Computed values

According to LAK, ordered Ti<sub>0.5</sub>Zr<sub>0.5</sub>N [P-6m2] has a volume per atom of 11.1 Å³ per atom. According to DFT (PBE), ordered CoGe<sub>0.5</sub>Si<sub>0.5</sub> [P2<sub>1</sub>] (under biaxial strain of +1% in the (001) plane, other dimensions fixed) has a computed bandgap energy of 0.00 eV. According to DFT (PBE), Mn<sub>2</sub>AgZn [P4/mmm] has an electronic DOS in a window of about ±0.4 eV centered on the Fermi energy of 0.662 states/eV per atom and a highest spin magnetic moment among all atomic sites of 3.304 Bohr magnetons. At the SevenNet-l3i5 (machine-learned potential) level, LaTi<sub>2</sub>S<sub>4</sub>I [P4/mmm] (remark: without LO-TO splitting) shows a maximum zone-center phonon frequency (no LO-TO splitting) of 322 cm⁻¹. According to SevenNet-0 (machine-learned potential), CaCd<sub>2</sub>As<sub>2</sub> [P-3m1] (under biaxial strain of -1.5% in the (0001) plane, other dimensions fixed) has a strain energy E<sub>s</sub> of 4.181 meV/atom and an average in-plane stress (tensile positive) of -1.833 GPa. According to DFT (r2SCAN), tetragonal Pb2SnRuO6 [P4/mmm] (under 9 GPa pressure) has a magnetic moment of 0.20 μB per atom. According to DFT-LDA, InGaAl2Se6 [Cm] (+2.4% biaxial strain in the (001) plane, other dimensions held) has a strain energy E<sub>s</sub> of 7.805 meV/atom and an average in-plane stress (tensile positive) of 1.997 GPa. At the HSE06@PBE level, elpasolite Cs2LiYCl6 [Fm-3m] (-1% biaxial strain in the (110) plane) shows a computed E<sub>g</sub> (direct) of 6.522 eV. As measured, unstrained Cs2LiYCl6 (Fm-3m) has a band gap of 7.5 eV (estimate from optical spectroscopy). According to DFT (PBEsol), NbCrMo [P3m1] has a volumetric mass density of 9.080 g/cm³, an average nearest-neighbour interatomic distance of 2.653 Å, an a-axis lattice constant of 4.331 Å, a unit-cell parameter c of 2.712 Å and a ⟨d⟩ from the Cr site to its 8 NNs of 2.670 Å. At the DFT (PBE) level, TaCrP<sub>2</sub> [P3m1] shows a ΔE<sub>f</sub> of 0.03 eV/atom. At the DFT (PBEsol) level, CsCl-type MgAu shows a volume per atom of 17.3 Å³ per atom. As measured, it has a volume of 17.48 Å³/atom (diffraction). According to rigid-ion Morse (force field), MgZn3O4 [Cm] has a volume per atom of 11.7 Å³ per atom.